{"compound": "InSi2TaO8", "space_group": "I-4m2", "method": "PBE", "volume [Å³/atom]": 11.0}
{"compound": "ZrSi2Ge3", "space_group": "I-4m2", "method": "PBE", "density of states within about 0.2 eV of the Fermi level [states/eV per atom]": 0.420}
{"compound": "Ru4Rh2CoIrAl8", "space_group": "Cmmm", "method": "WC", "density of states within about 0.4 eV of the Fermi level [states/eV per atom]": 0.437}
{"compound": "wurtzite ZnS", "system": "uniaxially strained by -2.4% along [11-20]", "method": "PET-OMAD-S (machine-learned potential)", "energy relative to the unstrained cell [meV/atom]": 3.417, "uniaxial stress, positive in tension [GPa]": -2.356}
{"compound": "HfVMn", "space_group": "Imma", "method": "r2SCAN", "remark": "doubtful: it includes the strain energy of another functional's geometry", "formation energy [eV/atom]": -0.10}
{"compound": "BaPbSn2O6", "space_group": "I-42m", "method": "PBE+D3", "volume [Å³/atom]": 14.5}
{"compound": "CO2", "space_group": "C2/c", "method": "PBEsol", "mean electron effective mass [m_e]": 0.96}
{"compound": "HfZrSiO6", "space_group": "P3m1", "method": "CHGNet 0.3.0 (machine-learned potential)", "volume [Å³/atom]": 10.2}
{"compound": "SnS2", "space_group": "I-42d", "measured": "SnS2 (P-3m1): formation enthalpy -36.7 kcal/mol, or -0.53 eV/atom (298 K)", "method": "PBE", "remark": "doubtful: it relaxed to a cell whose proportions differ from the given one's by over 8%", "formation energy [eV/atom]": -0.32}
{"compound": "PdNi3Ge2Si2", "space_group": "Pm", "system": "uniaxially strained by +1% along [001]", "method": "PBEsol", "lattice constant a [Å]": 5.304, "lattice constant b [Å]": 3.411, "lattice constant c [Å]": 5.848, "density [g/cm³]": 7.597, "mean distance to the nearest neighbour [Å]": 2.325, "shortest distance from Si to its first shell of neighbours [Å]": 2.296}
{"compound": "alpha-MoB2", "space_group": "P6/mmm", "measured": "volume 8.27 Å³/atom (diffraction)", "method": "revTPSS", "volume [Å³/atom]": 8.7}
{"compound": "MgZnO2", "space_group": "P-6m2", "method": "PET-OMAD-S (machine-learned potential)", "volume [Å³/atom]": 11.2}
{"compound": "defect chalcopyrite CdGa2Te4", "method": "HSE06@PBE", "theoretical smallest direct gap [eV]": 1.855}
{"compound": "BaSrNI", "space_group": "R3m", "method": "PBE", "formation energy [eV/atom]": -1.15}
{"compound": "InGaAl2O6", "space_group": "P-3m1", "method": "PBEsol", "volume [Å³/atom]": 10.3}
{"compound": "Cu3SbP2Cl2", "space_group": "Fmm2", "method": "PET-OMAD-S (machine-learned potential)", "formation energy [eV/atom]": -0.10}